Within DFT (LDA), an atomically thin sheet of ScSbSeTe2 (space group R3m, no. 160) (2L) (remark: doubtful) is found to have an ionization potential of 5.88 eV.

An atomically thin sheet of zirconium(IV) telluride (ZrTe2) (space group P-3m1, no. 164) (3L) was studied in DFT (LDA), where its DOS within ~0.2 eV of E_F equals 0.326 states/eV per atom.

Fe2PtNi (space group Pmmm, no. 47) was studied in optB88-vdW, where its DOS within ~0.2 eV of E_F equals 0.607 states/eV per atom, its average electron speed at the Fermi level equals 4.123 10⁵ m/s, its spin polarisation in the vicinity of the Fermi level equals -44.56 % and its max. atomic spin moment m_s equals 2.731 μB.

Within DFT-PBEsol, lutetium sesquiselenide (Lu2Se3) (space group Immm, no. 71) is found to have a heat of formation of -1.78 eV atom⁻¹.

Within PET-OMat-S (machine-learned potential), ZrSn3AsTe7 (space group R-3m, no. 166) (pair in the middle configuration) is found to have an energy change ΔE on forming the pair from isolated defects of -0.043 eV.

Within DFT (r2SCAN), ZrCuSiP (100) (space group P4/nmm, no. 129) (7.1 Å thick film) is found to have an E_vac − E_F of 4.74 eV.

An atomically thin sheet of titanium disulphide (TiS2) (space group P-3m1, no. 164) (2L) was studied in PBE+D3(BJ), where its cleaving energy equals 0.56 J/m^2.

MoWS4 (space group P-6m2) (under +1.6% of biaxial strain in the (0001) plane) was studied in rev-vdW-DF2, where its theoretical largest gap near E_F equals 0.666 eV and its theoretical E_LUMO − E_HOMO equals 0.666 eV. Experimentally, unstrained MoWS4 (alloy, P63/mmc) has a band gap of 1.4 eV (photoluminescence at ambient conditions).

HfSi2N4 (space group Pm) was studied in LAK (remark: doubtful: it includes the strain energy of another functional's geometry), where its heat of formation equals -1.27 eV atom⁻¹.

A sheet of VWS2Se2 was studied in revPBE (remark: doubtful), where its DOS within ~0.4 eV of E_F equals 0.506 states/eV per atom.

Within TPSS, spinel cadmium gallium oxide (remark: doubtful: it includes the strain energy of another functional's geometry) is found to have a heat of formation of -1.70 eV atom⁻¹. As measured, it has a formation enthalpy of -324.1 kcal/mol, or -2.008 eV/atom (298 K).

P substituting for Si in Ge3Si (space group R3m) (1 in 7) was studied in DFT-PBEsol (remark: doubtful), where its substitution energy equals 0.50 eV.

Within r²SCAN+D3(BJ), a neutral aluminum interstitial (Al_i) in GaAl2As3 (space group Imm2, no. 44) (pure-element reservoirs, 30-atom supercell) (remark: doubtful: it includes the strain energy of another functional's geometry) is found to have an energy of formation of 3.87 eV.

Within DFT-PBE, the (001) surface of PtGa (space group P213) (9.9 Å film) is found to have an average nearest-neighbor distance of 2.574 Å, a height difference between the highest and lowest nuclei in the film of 8.206 Å and a shortest nearest-neighbor distance of 2.523 Å.

Fe2CoNi (space group P4/mmm, no. 123) was studied in DFT (LDA), where its spin polarisation in the vicinity of the Fermi level equals -55.10 % and its max. atomic spin moment m_s equals 2.525 μB.

Within DFT (LDA), a substitutional boron impurity at the silicon site (B_Si) (site 2 of 3) in wollastonite (monocalcium silicate) (space group P-1, no. 2) (substituted fraction x = 1/6) (remark: doubtful: it includes the strain energy of another functional's geometry) is found to have a substitution energy of 3.51 eV.